| compound | symmetry | experimental value | method | result |
|---|---|---|---|---|
| HgP4 | P21/c | - | r2SCAN | mean distance from the Hg site to its 6 nearest neighbours 2.874 Å |
| α-cristobalite-like CO₂ | - | CO2 (Pa-3): volume = 14.82 Å³/atom (150 K, diffraction) | PBEsol | volume 7.6 Å³ per atom |